DFT results

When Bi2ICl in C2/m is calculated with r2SCAN+rVV10, the volume is 35 Å³ per atom. When Zn$_3$HgTe$_4$ in #115 is calculated with r2SCAN, the density is 6.24 g/cm³ and the cohesive energy is 2.21 eV/atom. We ran r2SCAN+U on TbCrO4 in I41/amd (remark: 4f moments left out) and found that its largest atomic moment is 0.80 μB, its magnetisation is 0.15 T and its lead of parallel spins over the best other order is 5 meV per magnetic atom. Experiment gives TbCrO4 (I41/a) an ordered moment of 8.97 μB (for Tb, 2 K, neutron powder diffraction). When CrAl$_2$O$_4$ in #74 is calculated with r2SCAN+U+rVV10, the volume is 10 Å³ per atom. We ran PBE on InPd$_9$ in #139 and found that its density is 10.85 g/cm³, its energy above competing phases is 126 meV/atom, its cohesive energy is 3.64 eV/atom and its states at Fermi level is 1.28 per eV per atom. We ran PBE on Au$_3$RbO$_2$ in #164 and found that its computed least direct gap is 1.92 eV. When tantalum ditelluride in #51 (spin polarisation off) is calculated with r2SCAN+rVV10, the density is 8.92 g/cm³ and the states at Fermi level is 0.688 per eV per atom. Experimentally, TaTe2 (phase not stated) has a density of 9.4 g/cm³ (monoclinic). When AuTlF$_4$ in #83 is calculated with HSE06, the computed band gap is 2.4 eV. We ran r2SCAN+U on Ni$_2$CuCs$_5$O$_8$ in #71 and found that its computed band gap is 1.0 eV. When GaTi$_2$ in #194 is calculated with r2SCAN, the largest atomic moment is 1.05 μB, the magnetisation is 0.18 T, the size of the spin polarisation at Fermi level is 24 % and the lead of parallel spins over the best other order is 36 meV per magnetic atom. We ran r2SCAN on Ni$_3$Co$_2$La in #65 and found that its volume is 14 Å³ per atom. We ran PBE on Pd$_3$Gd in #221 and found that its bulk modulus is 122 GPa. When LiSbSe$_2$ in #166 is calculated with a learned potential, on a structure that the potential relaxed and DFT didn't, the volume by a learned potential, on a structure that it relaxed and DFT didn't is 22.29 Å³ per atom, the formation energy by a learned potential, on a structure that it relaxed and DFT didn't is -0.705 eV per atom and the energy above rivals by a learned potential, on a structure that it relaxed and DFT didn't is 23 meV per atom. We ran r2SCAN on alpha-Sr2VO4 in I4/mmm and found that its lowest plasma frequency of any direction is 0.39 eV, its highest plasma frequency of any direction is 2.71 eV, its root-mean-square Fermi velocity is 3.14 10⁵ m/s, its resistivity times mean free path is 32.7 10⁻¹⁶ Ω m², its resistivity times mean free path, along the best axis is 22.1 10⁻¹⁶ Ω m² and its resistivity times mean free path, along the worst axis is 740.4 10⁻¹⁶ Ω m². We ran r2SCAN on BaB2O4 in C2/c and found that its shear modulus is 28 GPa and its Young's modulus is 74 GPa. Experimentally, BaB2O4 (β, R3) has a shear modulus of 11 GPa and a Young's modulus of 30 GPa. When perovskite barium stannate is calculated with an optimally tuned hybrid (PBE-based), the tuned share of exact exchange at short range is 24.7 % and the spread of the Wannier function that it's tuned on is 1.47 Å². We ran HSE06 on Ni$_2$Sr$_7$O$_{12}$ in #155 and found that its formation energy is -2.0 eV per atom. We ran r2SCAN+U on AgMnF3 in Pnma and found that its largest altermagnetic splitting is 0.05 eV, its mean altermagnetic splitting is 0.007 eV and its lead of the best altermagnetic order over the best other is 3.7 meV per magnetic atom. When Mn$_2$Hf in #166 is calculated with r2SCAN, the volume is 16 Å³ per atom. Experiment gives Mn2Hf (P63/mmc) a volume of 14.79 Å³/atom (diffraction). When zinc hydroxide in #8 is calculated with HSE06, the computed least direct gap is 4.71 eV. We ran r2SCAN+rVV10 on Na3SbTe4 in P-43m and found that its net magnetic moment is 0.0 μB per atom. We ran r2SCAN+rVV10 on PtHgS$_2$ in #12 and found that its bulk modulus is 43 GPa. We ran r2SCAN+rVV10 on LiBaP in P63/mmc and found that its density is 3.82 g/cm³ and its cohesive energy is 3.58 eV/atom. We ran r2SCAN on LaCaLiF$_6$ in #143 and found that its net magnetic moment is 0.0 μB per atom.